DFT results

Crystal  Space group  Functional  Remark  Result  observed
Dy$_{3}$CuGeS$_{7}$  P6$_{3}$, No. 173  DFT-HSE06  4f levels left out  calculated least direct gap 2.85 eV  -
RbCrSnS$_{4}$  Pm, No. 6  DFT-HSE06  -  calculated least direct gap 2.35 eV; calculated band gap with spin-orbit coupling 2.03 eV  -
NdCdCr2O8  I-4m2  DFT-HSE06  4f levels left out  calculated least direct gap 1.74 eV  -
Cs$_{2}$SrBr$_{3}$Cl  Immm, No. 71  r2SCAN+rVV10  -  calculated least direct gap 5.01 eV  -
C12H9F3N2Si  P-1  r2SCAN+rVV10  -  calculated least direct gap 1.84 eV  -
KCrSn$_{2}$Br$_{8}$  P$\bar{1}$, No. 2  DFT-HSE06  -  calculated least direct gap 2.46 eV; calculated band gap with spin-orbit coupling 2.33 eV  -
thulium pentaphosphide  P2$_{1}$/m, No. 11  DFT-HSE06  4f levels left out  calculated least direct gap 1.31 eV  -
C$_{4}$H$_{5}$GdN$_{2}$O$_{7}$S  P2$_{1}$/c, No. 14  DFT-HSE06  -  calculated least direct gap 4.82 eV  -
Cs$_{2}$RbTiBr$_{6}$  Pmmn, No. 59  r2SCAN+U+rVV10  -  calculated least direct gap 1.63 eV  -
TaO$_{2}$At  Cmcm, No. 63  DFT-HSE06  -  calculated least direct gap 1.32 eV; calculated band gap with spin-orbit coupling 0.81 eV; calculated least direct gap with spin-orbit coupling 0.81 eV  -
alpha-potassium yttrium tungstate  -  DFT-HSE06  -  calculated least direct gap 5.19 eV; calculated band gap with spin-orbit coupling 5.15 eV; calculated least direct gap with spin-orbit coupling 5.17 eV  band gap = 4.3 eV (single crystal)
Sr$_{3}$Cu$_{2}$O$_{4}$Br$_{2}$  I4/mmm, No. 139  DFT-HSE06  -  calculated least direct gap 3.33 eV  -
C$_{15}$H$_{10}$N$_{2}$O$_{2}$S  Cc, No. 9  DFT-HSE06  -  calculated least direct gap 3.84 eV; calculated band gap with spin-orbit coupling 3.80 eV  -
Eu5Cr2O12  C2/m  DFT-HSE06  -  calculated least direct gap 0.50 eV  -
K2MoBr6  I4/m  r2SCAN+U+rVV10  -  calculated least direct gap 1.09 eV  -
KHg$_{2}$FeCl$_{8}$  P$\bar{1}$, No. 2  DFT-HSE06  -  calculated least direct gap 2.87 eV; calculated band gap with spin-orbit coupling 2.82 eV  -
Rb3CeDy2S6  C2/m  DFT-HSE06  4f levels left out  calculated least direct gap 2.95 eV  -
RaCrF4  I4/mcm  DFT-HSE06  -  calculated least direct gap 4.44 eV; calculated band gap with spin-orbit coupling 4.37 eV  -
ilmenite-type ZnTiO3  R-3  DFT-HSE06  -  calculated least direct gap 4.79 eV; calculated band gap with spin-orbit coupling 4.77 eV  band gap = 3.1 eV, band gap = 3.06 eV
C$_{13}$H$_{13}$Cl$_{4}$N$_{2}$OSb  P$\bar{1}$, No. 2  r2SCAN+rVV10  -  calculated least direct gap 2.64 eV; calculated band gap with spin-orbit coupling 2.61 eV  -
Cs4RbCl5  I4/mmm  DFT-HSE06  -  calculated least direct gap 6.25 eV; calculated band gap with spin-orbit coupling 6.16 eV  -
germanium(IV) sulfate  C2/c, No. 15  DFT-HSE06  -  calculated least direct gap 6.13 eV; calculated band gap with spin-orbit coupling 6.07 eV  -
CsLi$_{2}$ErI$_{6}$  R$\bar{3}$, No. 148  DFT-HSE06  4f levels left out  calculated least direct gap 4.59 eV; calculated band gap with spin-orbit coupling 4.03 eV; calculated least direct gap with spin-orbit coupling 4.20 eV  -
magnesium ferrite  Cmcm, No. 63  GW (G₀W₀@r2SCAN)  -  calculated least direct gap 2.05 eV; calculated band gap with spin-orbit coupling 2.05 eV; quasiparticle weight at valence top 0.74; quasiparticle weight at conduction bottom 0.65  -
K$_{3}$CaHP$_{2}$O$_{8}$  C2/m, No. 12  DFT-HSE06  -  calculated least direct gap 6.91 eV; calculated band gap with spin-orbit coupling 6.91 eV  -
LiHgAs  Fddd  DFT-HSE06  -  calculated least direct gap 1.16 eV; calculated band gap with spin-orbit coupling 0.68 eV; calculated least direct gap with spin-orbit coupling 1.17 eV  -
Cs3P7  P41  r2SCAN+rVV10  -  calculated least direct gap 2.60 eV  -
monoclinic CdLiFrO2  C2/m  DFT-HSE06  -  calculated least direct gap 2.60 eV; calculated band gap with spin-orbit coupling 2.48 eV; calculated least direct gap with spin-orbit coupling 2.58 eV  -
Be$_{3}$Mn$_{4}$Ge$_{3}$O$_{12}$S  P$\bar{4}$3n, No. 218  DFT-HSE06  -  calculated least direct gap 4.11 eV  -
GeSb4Se7  P-3m1  DFT-HSE06  -  calculated least direct gap 0.39 eV; calculated band gap with spin-orbit coupling 0.27 eV; calculated least direct gap with spin-orbit coupling 0.27 eV  -
wurtzite ZnTe  P63mc  GW (G₀W₀@r2SCAN)  -  calculated least direct gap 2.63 eV; quasiparticle weight at valence top 0.78; quasiparticle weight at conduction bottom 0.80; calculated band gap with spin-orbit coupling 2.36 eV; calculated least direct gap with spin-orbit coupling 2.36 eV  ZnTe (P63mc): band gap = 2.3 eV (nanostructure, micro-photoluminescence of single nanowires at room temperature)
V3Se4  P63/m  DFT-HSE06  -  calculated least direct gap 1.14 eV  -